First-principles data

Compound	Space group	System	experimental value	Method	Remark	Result
Ba₂ZrSnO₆	P4/mmm	-3% uniaxial strain along [001]	unstrained BaZr0.5Sn0.5O3 (alloy, Pm-3m): band gap = 4.2 eV (UV-vis diffuse reflectance at room temperature)	GLLB-SC	-	computed smallest direct gap 5.314 eV
zinc-blende SiC	-	-	-	GGA-PBEsol	-	energy relative to the P3m1 structure -224.6 meV/atom
MoP₂	C2/m	+3% biaxial strain in the (001) plane	unstrained MoP2 (orthorhombic Cmc21): band gap = 0 eV (metallic, no gap)	GGA-PBE	-	computed band gap 0.00 eV
Pb3Zr2S7	I4/mmm	-	-	GGA-PBE	without LO-TO splitting	highest zone-center phonon frequency 371 cm-1